BEEF-vdW run on Fe7Si (space group I4/mmm) finished: formation energy per atom = -0.15 eV/atom
PET-MAD-S 1.6 (machine-learned potential) run on BiCaBaF (space group P4/nmm) finished: formation energy per atom = -2.26 eV/atom
LDA run on IrAg2SrF8 (space group P2/m) (remark: doubtful: it includes the strain energy of another functional's geometry) finished: formation energy per atom = -2.24 eV/atom
PET-OMAD-S (machine-learned potential) run on In7PdBa2 (space group P-4m2) finished: formation energy per atom = -0.42 eV/atom
r²SCAN+rVV10 run on Pb2MgI6 (space group C2/m) finished: formation energy per atom = -1.15 eV/atom
HSE06 run on Li8Pd (space group I4/mmm) (remark: doubtful: it includes the strain energy of another functional's geometry) finished: formation energy per atom = -0.15 eV/atom
SCAN+rVV10 run on LaAg2Sn2 (space group I4/mmm) finished: formation energy per atom = -0.54 eV/atom
PBEsol run on ordered Cd0.25Hg0.25Zn0.5Te (space group Aem2), ordered, space group Cm, 62% unlike pairs finished: formation energy per atom = -0.32 eV/atom
LDA run on Ga2PdPt3Y2 (space group P3m1) finished: formation energy per atom = -1.05 eV/atom
MS-PBEl run on Y3Ni4Ge4 (space group Immm) (remark: doubtful: it includes the strain energy of another functional's geometry) finished: formation energy per atom = -0.77 eV/atom
vdW-DF2 run on ZrW2NbC4 (space group C2/m) (remark: doubtful: the cells may differ in a second way, such as a distortion that only some of them made, so their differences needn't come from the stated change) finished: formation energy per atom = -0.31 eV/atom
r²SCAN run on Co4HfGe3 (space group I4/mmm) (remark: doubtful: it relaxed to a cell whose proportions differ from the given one's by over 8%) finished: formation energy per atom = -0.15 eV/atom
RPA@r²SCAN run on Ti4C2AsSe (space group P-6m2) finished: formation energy per atom = -1.06 eV/atom
r²SCAN run on In2MoTi3 (space group Cmmm) finished: formation energy per atom = -0.26 eV/atom
r²SCAN run on Al2TaTi3N2 (space group P-6m2) finished: formation energy per atom = -1.18 eV/atom
PBEsol run on ZrMnSc2O6 (space group R3) finished: formation energy per atom = -3.07 eV/atom
HSE06 run on NbMnNiAl (space group F-43m) (remark: doubtful: a missing or small moment may come from starting with too little spin, or none) finished: formation energy per atom = 0.05 eV/atom
MACE-MPA-0 (machine-learned potential) run on FeHfBC (space group P4/nmm) (remark: not the ground state) finished: formation energy per atom = -0.57 eV/atom
PBE+U run on TiCoAgO4 (space group Pnma) finished: formation energy per atom = -1.90 eV/atom
MACE-MPA-0 (machine-learned potential) run on ordered NiGe0.4Si0.6 (space group P2/m) finished: formation energy per atom = -0.22 eV/atom
r²SCAN run on copper germanium sulphide (space group Cm) finished: formation energy per atom = -0.34 eV/atom; vs experimental value: Cu2GeS3 (Cc): formation enthalpy = -214 kJ/mol (by electromotive force measurements)
r²SCAN run on Al4MnY2Ge2 (space group I4/mmm) (remark: doubtful: it includes the strain energy of another functional's geometry) finished: formation energy per atom = -0.55 eV/atom
LDA run on Au2CaSi2 (space group I4/mmm) (remark: doubtful: it includes the strain energy of another functional's geometry) finished: formation energy per atom = -0.56 eV/atom
AM05 run on NiSc3 (space group Cmcm) (remark: doubtful: it includes the strain energy of another functional's geometry) finished: formation energy per atom = -0.21 eV/atom
TM run on PbSnCu5 (space group P4/mmm) (remark: doubtful: it includes the strain energy of another functional's geometry) finished: formation energy per atom = 0.16 eV/atom
PBEsol run on Ni8Al2P (space group Immm) finished: formation energy per atom = -0.45 eV/atom
rev-vdW-DF2 run on NbTiSe (space group P4/nmm) finished: formation energy per atom = -0.77 eV/atom
mBEEF run on C3H3BrN2Se3 (space group P21/m) (remark: doubtful: it includes the strain energy of another functional's geometry) finished: formation energy per atom = 0.20 eV/atom
HSE06 run on Zn3Au (space group Pmm2) (remark: doubtful: it includes the strain energy of another functional's geometry) finished: formation energy per atom = -0.14 eV/atom; vs experimental value: Zn3Au (Pm-3n): formation enthalpy = -93.8 kJ/mol, or -0.243 eV/atom (298 K)
PET-OMat-S (machine-learned potential) run on Pd4V3Ta (space group Pmm2) finished: formation energy per atom = -0.23 eV/atom
MACE-MPA-0 (machine-learned potential) run on Al5PtAgRh (space group P3m1) finished: formation energy per atom = -0.50 eV/atom
r²SCAN run on Y5Se7 (space group C2/m) finished: formation energy per atom = -2.18 eV/atom